KAlF4 (Pnma): calculated and measured properties

Volume
- calculated, DFT (r2SCAN): 14.82 Å³/atom
- expt.: 14.95 Å³/atom (293 K, diffraction)